{"compound": "trigonal ThS2", "space_group": "P-3m1, #164", "lab value": "ThS2 (Pnma): volume 22.29 Å³/atom (diffraction)", "method": "r2SCAN+D4", "atomic volume [Å³ per atom]": 30.2}
{"compound": "hexagonal YGe3", "space_group": "P-62m, #189", "method": "r2SCAN", "atomic volume [Å³ per atom]": 23.4}
{"compound": "Ba4Cu3Si", "space_group": "Amm2", "method": "r2SCAN", "atomic volume [Å³ per atom]": 32.1}
{"compound": "orthorhombic CuLi2Cl4", "space_group": "Imma, #74", "method": "r2SCAN+rVV10", "atomic volume [Å³ per atom]": 18.9}
{"compound": "GdAg24AlRh6F48", "space_group": "P1", "method": "r2SCAN", "atomic volume [Å³ per atom]": 13.8}
{"compound": "monoclinic VPaO5", "space_group": "P21/c, #14", "method": "r2SCAN", "atomic volume [Å³ per atom]": 13.6}
{"compound": "orthorhombic Mn6MgGe6", "space_group": "Cmmm, #65", "method": "r2SCAN", "atomic volume [Å³ per atom]": 15.1}
{"compound": "cubic Mo2Gd2O7", "space_group": "Fd-3m, #227", "method": "r2SCAN", "atomic volume [Å³ per atom]": 12.6}
{"compound": "monoclinic Ir8Ge7B", "space_group": "Pm, #6", "method": "r2SCAN", "atomic volume [Å³ per atom]": 15.2}
{"compound": "Ga2Sb4O8S", "space_group": "P-421c", "method": "r2SCAN+rVV10", "atomic volume [Å³ per atom]": 14.5}
{"compound": "monoclinic In4SeS4", "space_group": "Cm, #8", "method": "r2SCAN+rVV10", "atomic volume [Å³ per atom]": 24.8}
{"compound": "PaGe2", "space_group": "Cmcm", "method": "r2SCAN", "atomic volume [Å³ per atom]": 21.3}